Simulation summary

NdIr3B2 (P6/mmm) | PBEsol | E_f -0.64 eV atom⁻¹
thallium gallium sulfide (Tl₃GaS₃) (Cmc2₁, No. 36) | optB86b-vdW | total magnetic moment per atom 0.00 Bohr magnetons per atom
intermetallic MgCu₂ (Fd3̄m, No. 227) | PBE | density 5.76 g/cm3 | energy relative to competing phases -70 meV/atom | E_coh 3.00 eV atom⁻¹ | N(E_F) 0.40 per eV per atom [observed: density 5.76 g/cm³ (single crystal, 298 K)]
sodium barium lanthanum oxide (Na₃BaLaO₄) (P2₁/m, No. 11), element: Na, temperature: 600, vacancies: 2 | PET-MAD, by classical dynamics (remark: an upper limit) | base-10 logarithm of the sodium ion conductivity (or its upper limit) at 600 K with 2% vacancies on the sodium sublattice from molecular dynamics using a universal machine-learning potential -0.65 S/cm
Ca2Sb2O7 (Fd-3m), ion: Cu, by: interstitial, directions: 1 | r2SCAN (on a learned potential's structures, which DFT didn't relax again where its forces were small, with any size correction from that potential's own relaxations) | activation energy for interstitial copper hopping 2.40 eV
rubidium radium hydride (Rb₃RaH₅) (P3̄m1, No. 164) | r²SCAN | average volume per atom 25.3 Å³ per atom
Pd3Bi2S2 (I213) | r²SCAN | density 9.02 g/cm3 | energy relative to competing phases -2 meV/atom | E_coh 3.64 eV atom⁻¹ | N(E_F) 0.22 per eV per atom
Al6 C3 N2 (R3̄m, No. 166) | HSE06 | calculated bandgap 0.44 eV
⅔ F + ⅓ N on diamond (111) at −1% strain | Our DFT code (r2SCAN) | ionization potential 7.63 eV | vacuum level relative to the conduction band minimum 3.24 eV
lithium neodymium oxide (LiNdO₂) (Pnma, No. 62) | r²SCAN (remark: 4f moments left out) | total magnetic moment per atom 0.00 Bohr magnetons per atom
gadolinium iron iodide (Gd₂Fe₂I) (P6̄m2, No. 187) | r²SCAN | average volume per atom 25.1 Å³ per atom
S-doped CuI (10^16 cm⁻³) grown at 350 °C with an anion share of 0.69 | VASP (PBEsol with hybrid band edges) | log₁₀ of the valence-band hole concentration in cm⁻³ 19.05 | acceptor depth 0.327 eV | log₁₀(compensating charge density/cm⁻³) 18.18 | log10 of the solubility limit in cm⁻³ 18.19 | supersaturation (μ − μ_sat) -0.138 eV
cesium palladium silicide (CsPdSi) (C2/m, No. 12) | r²SCAN | largest atomic magnetic moment 0.06 μ_B | magnetisation μ_0M 0.02 T | abs(P(E_F)) 58 % | energy gain of the FM state over the most stable alternative spin configuration 14 meV per magnetic atom
I1 K1 O6 Sb4 (112̄0) (P6/mmm, No. 191) | r2SCAN+rVV10 | surface energy σ 0.14 J/m^2
AlInP₂/GaInAs₂ (cation first, ε = +0% in GaInAs₂) | PBEsol | magnitude of the barrier strain 3.52 %
intermetallic ThRu₂ (Fd3̄m, No. 227) | r²SCAN | average volume per atom 18.6 Å³ per atom [observed: volume 18.67 Å³/atom (diffraction)]
thallium hexachlorostannate (Tl₂SnCl₆) (Fm3̄m, No. 225) | r2SCAN+rVV10 | calculated minimum direct band gap 2.84 eV
lithium barium tantalum oxide (Li₂Ba₂Ta₃O₁₀) (I4/mmm, No. 139), nonmagnetic calculation | r²SCAN | E_f -3.07 eV atom⁻¹
YHgP3O9 (P-6c2) | r²SCAN | calculated minimum direct band gap 4.86 eV
intermetallic HfHg (P4/mmm, No. 123) | r2SCAN+rVV10 | density 15.45 g/cm3 | energy relative to competing phases 17 meV/atom | E_coh 3.84 eV atom⁻¹ | N(E_F) 0.72 per eV per atom
NV⁻ in 3C-SiC (side Ge, ε = (−2, −2, 0)%, [¹³C] = 2.4%, [²⁹Si] = 2%) | r2SCAN hyperfine tensors in a cluster-correlation expansion | T_2* 0.730 µs | Hahn-echo decay time 1.41 ms
strontium beryllium silicide (SrBeSi) (P6₃/mmc, No. 194), (101̄2) slab | PBE | surface energy σ 0.90 J/m^2
intermetallic Ba₂PtAg (Pmn2₁, No. 31) | r²SCAN | total magnetic moment per atom 0.00 Bohr magnetons per atom
intermetallic PtBe (P2₁3, No. 198) | r²SCAN | E_f -0.65 eV atom⁻¹
Ca in a 250 nm thick Ga₂₁In₁₅N₃₆ layer doped to 3 × 10¹⁶ cm⁻³ | drift-diffusion with HSE06 capture coefficients and PBE+U band edges corrected to HSE06 | V_oc 1.49 V
C14 Ta₂Ni₃Si | r²SCAN | E_f -0.51 eV atom⁻¹
rubidium potassium zirconium oxide (RbKZrO₃) (C2/c, No. 15) | r2SCAN+rVV10 | density 3.85 g/cm3 | energy relative to competing phases 22 meV/atom | E_coh 5.42 eV atom⁻¹
Br2 Te2 Zn3 (Cm, No. 8) | r2SCAN+rVV10 | average volume per atom 29.2 Å³ per atom
lanthanum platinum silicide (LaPtSi) (I4₁md, No. 109) | r²SCAN | density 9.02 g/cm3 | energy relative to competing phases -62 meV/atom | E_coh 6.01 eV atom⁻¹ | N(E_F) 0.63 per eV per atom
tantalum nitride (Ta₄N₅) (I4/m, No. 87), (100) slab | PBE | surface energy σ 1.69 J/m^2
MoS2: monolayer MoS2 with 1 C and 1 H added, and 3 S removed, structure 37f6b7 | Our DFT code (PBEsol) | energy referenced to the starting point 1.02 eV
barium nickel germanide (BaNi₂Ge₂) (I4/mmm, No. 139) | r²SCAN | energy relative to competing phases 32 meV/atom